Computed values

Compound, Space group, System, Method, Remark, Result, experiment
La3AuS6, P-1, -1.2% biaxial strain in the (001) plane, r2SCAN+SOC, -, theoretical minimum direct band gap 1.268 eV, -
InAl2GaAs2Sb2, Pm, +0.75% biaxial strain in the (010) plane, HISS+SOC, -, theoretical minimum direct band gap 0.865 eV; strain energy 1.299 meV per atom; mean in-plane stress σ_∥ (positive = tensile) 1.029 GPa, -
Ba6ZrO8, Fm-3m, -, hybrid DFT (HSE06), -, theoretical minimum direct band gap 4.031 eV, -
SrCaNBr, P63mc, on the lattice of SrCaNI, evGW0@r2SCAN, -, theoretical minimum direct band gap 3.109 eV, -
La2NbAsO8, I-4m2, +1% biaxial strain parallel to (100), GW (G₀W₀@HSE06), -, theoretical minimum direct band gap 7.113 eV, -
Na3Ag3Sb2, R-3m, +1% strain applied along the [0001] axis, rev-vdW-DF2, -, theoretical minimum direct band gap 0.557 eV, -
LuZnPO, R-3m, -, hybrid DFT (HSE06), -, theoretical minimum direct band gap 1.829 eV, -
KLiMgSe2, I-4m2, -, r2SCAN+D3(BJ), -, theoretical minimum direct band gap 3.343 eV, -
Cd2ZnSeTe2, Imm2, -, hybrid DFT (HSE06), -, theoretical minimum direct band gap 1.472 eV, -
Ba3Sc4O9, R-3, -, DFT (r2SCAN), -, theoretical minimum direct band gap 4.215 eV, -
In3Ga2Tl2P7, R3m, -, HSE03, -, theoretical minimum direct band gap 0.553 eV; orientationally averaged effective hole mass (harmonic average) 0.132 m_0, -
B4P2AsSb, Pmm2, -, HSE06@PBE, -, theoretical minimum direct band gap 1.420 eV, -
ordered ZnS0.25Se0.25Te0.5, P3m1, -, hybrid DFT (HSE06), -, theoretical minimum direct band gap 1.457 eV, -
PtPdSe4, P21/c, -, hybrid DFT (HSE06), -, theoretical minimum direct band gap 1.520 eV, -
BaInAs, P3m1, -, hybrid DFT (HSE06), -, theoretical minimum direct band gap 0.953 eV; orientationally averaged effective hole mass (harmonic average) 0.281 m_0, -
β-Be3N2, -, -1.2% biaxial strain parallel to (0001), RS-DDH, -, theoretical minimum direct band gap 6.770 eV, "Be3N2 (Ia-3): band gap 3.8 eV (film, ellipsometry)"
BeHgCdSe3, Imm2, -, PBE0, -, theoretical minimum direct band gap 1.913 eV, -
MgB2C2, Pnnm, "[010], [001] shear strain component = +1.8%", SCAN0, -, theoretical minimum direct band gap 3.512 eV, -
Li3AgCl4, R3m, -1% biaxial strain parallel to (0001), evGW@r2SCAN, -, theoretical minimum direct band gap 5.984 eV, -
In3P2As, P63mc, -, RS-DDH, -, theoretical minimum direct band gap 0.836 eV, -
Sr3BPO3, P63/mmc, constrained to the Ba3BPO3 lattice, hybrid DFT (HSE06), -, theoretical minimum direct band gap 2.288 eV, -
LiSr2PO, P4/mmm, on the lattice of LiSr2AsO, SCAN, -, theoretical minimum direct band gap 0.463 eV, -
Na2HfSeO6, R-3, -, HISS+SOC, -, theoretical minimum direct band gap 5.338 eV; orientationally averaged effective hole mass (harmonic average) 2.206 m_0; polycrystalline shear modulus in the Voigt-Reuss-Hill approximation 95.72 GPa; polycrystalline Young's modulus (Hill) 242.8 GPa; elastic modulus C11 325.3 GPa; elastic modulus C12 100.5 GPa, -
BaAu2O4, I41/a, -, hybrid DFT (HSE06), -, theoretical minimum direct band gap 3.105 eV, -
LaAuSe2, C2/m, -2% biaxial strain parallel to (001), DFT (r2SCAN), -, theoretical minimum direct band gap 1.361 eV, -
Cs2LiInF6, P-3m1, -, hybrid DFT (HSE06), -, theoretical minimum direct band gap 7.810 eV, -
ZnGa4P4S, R3m, +0.5% biaxial strain parallel to (11-20), optB88-vdW, -, theoretical minimum direct band gap 1.527 eV, -
NaGaAs, C2/m, -1% biaxial strain parallel to (001), DFT (LDA), doubtful: the gap is so narrow that the bands may be crossed or inverted, theoretical minimum direct band gap 0.276 eV, -
MgZrN2, R-3m, under an applied pressure of 5 GPa, hybrid DFT (HSE06), -, theoretical minimum direct band gap 3.088 eV, -
MgGa2SeSTe2, P1, -, RS-DDH, -, theoretical minimum direct band gap 2.479 eV, -
AgTl4AlSe8, P-42m, constrained to the AgIn4AlSe8 lattice, r2SCAN+SOC, -, theoretical minimum direct band gap 0.161 eV, -
InGaSTe2, Cc, -0.5% biaxial strain parallel to (001), hybrid DFT (HSE06), -, theoretical minimum direct band gap 2.132 eV, -